Calculated properties

1. La<sub>2</sub>Rh<sub>6</sub>BC (#225): DFT (r2SCAN) (remark: without LO-TO splitting) highest phonon wavenumber at q = 0 (without LO–TO splitting) 564 cm⁻¹
2. Pb<sub>2</sub>SnS<sub>2</sub>Te (#164): DFT (PBEsol) (remark: without LO-TO splitting) highest phonon wavenumber at q = 0 (without LO–TO splitting) 215 cm⁻¹
3. Zr2TaNb5Se12 (P1): DFT (PBEsol) (remark: without LO-TO splitting) highest phonon wavenumber at q = 0 (without LO–TO splitting) 271 cm⁻¹
4. BaMgIn3 (I4mm): PET-OMAD-S (machine-learned potential) (remark: without LO-TO splitting) highest phonon wavenumber at q = 0 (without LO–TO splitting) 250 cm⁻¹
5. MgCuP (#216): DFT (r2SCAN) (remark: without LO-TO splitting) highest phonon wavenumber at q = 0 (without LO–TO splitting) 334 cm⁻¹
6. NaAgSe (#194): DFT (PBEsol) (remark: without LO-TO splitting) highest phonon wavenumber at q = 0 (without LO–TO splitting) 178 cm⁻¹
7. Ir6Zn3ZrAl2 (Immm), +1.5% biaxial strain in the (100) plane: DFT (r2SCAN) (remark: without LO-TO splitting) highest phonon wavenumber at q = 0 (without LO–TO splitting) 312 cm⁻¹
8. Be2Al2Si2P5N (P1), -3.6% uniaxial strain along [100]: DFT (r2SCAN) (remark: without LO-TO splitting) highest phonon wavenumber at q = 0 (without LO–TO splitting) 691 cm⁻¹
9. NbS<sub>2</sub>F<sub>2</sub> (#2), at 4 gigapascals: rVV10 (remark: without LO-TO splitting) highest phonon wavenumber at q = 0 (without LO–TO splitting) 564 cm⁻¹
10. CdI2-type GeI2 (P-3m1), +1.5% biaxial strain in the (0001) plane: DFT (LDA) (remark: without LO-TO splitting) highest phonon wavenumber at q = 0 (without LO–TO splitting) 174 cm⁻¹
11. MgZnSn<sub>2</sub>O<sub>6</sub> (#146): HISS (remark: without LO-TO splitting) highest phonon wavenumber at q = 0 (without LO–TO splitting) 680 cm⁻¹
12. NiGeSb (#166): PET-OMat-S (machine-learned potential) (remark: without LO-TO splitting) highest phonon wavenumber at q = 0 (without LO–TO splitting) 233 cm⁻¹
13. Bi1 La1 O6 Zr1 (P312): DFT (r2SCAN) (remark: without LO-TO splitting) highest phonon wavenumber at q = 0 (without LO–TO splitting) 625 cm⁻¹
14. SrCu<sub>2</sub>Sn<sub>2</sub> (#12), +2% [001] uniaxial strain: DFT (r2SCAN) (remark: without LO-TO splitting) highest phonon wavenumber at q = 0 (without LO–TO splitting) 196 cm⁻¹
15. tetragonal LaC2 (I4/mmm): SevenNet-0 (machine-learned potential) (remark: without LO-TO splitting) highest phonon wavenumber at q = 0 (without LO–TO splitting) 1668 cm⁻¹
16. BaLaCuS<sub>3</sub> (#63): SevenNet-l3i5 (machine-learned potential) (remark: without LO-TO splitting) highest phonon wavenumber at q = 0 (without LO–TO splitting) 288 cm⁻¹
17. BaMgO2 (P4/nmm), at 4 GPa: DFT (PBEsol) (remark: without LO-TO splitting) highest phonon wavenumber at q = 0 (without LO–TO splitting) 581 cm⁻¹
18. Cd<sub>3</sub>ZnS<sub>2</sub>Se<sub>2</sub> (#160): hybrid DFT (HSE06) (remark: without LO-TO splitting) highest phonon wavenumber at q = 0 (without LO–TO splitting) 314 cm⁻¹
19. PbGe<sub>3</sub>Si<sub>8</sub> (#156): DFT (r2SCAN) (remark: without LO-TO splitting) highest phonon wavenumber at q = 0 (without LO–TO splitting) 477 cm⁻¹
20. BeCdZn<sub>2</sub>S<sub>4</sub> (#160), ε<sub>biax</sub> = -1.5% in the (0001) plane: DFT (r2SCAN) (remark: without LO-TO splitting) highest phonon wavenumber at q = 0 (without LO–TO splitting) 605 cm⁻¹
21. antifluorite magnesium silicide: DFT (PBEsol) (remark: without LO-TO splitting) highest phonon wavenumber at q = 0 (without LO–TO splitting) 281 cm⁻¹; vs observed: highest zone-centre phonon = 267 cm⁻¹ (at 300 K)
22. Ba<sub>2</sub>TaSnO<sub>6</sub> (#225): hybrid DFT (HSE06) (remark: without LO-TO splitting) highest phonon wavenumber at q = 0 (without LO–TO splitting) 773 cm⁻¹
23. SrBi<sub>2</sub>Ga<sub>2</sub>O<sub>7</sub> (#155), cell parameters taken from SrBi<sub>2</sub>Al<sub>2</sub>O<sub>7</sub>: DFT (PBEsol) (remark: without LO-TO splitting) highest phonon wavenumber at q = 0 (without LO–TO splitting) 829 cm⁻¹
24. Ba2Mg2O2SeTe (P3m1): DFT (PBEsol) (remark: without LO-TO splitting) highest phonon wavenumber at q = 0 (without LO–TO splitting) 620 cm⁻¹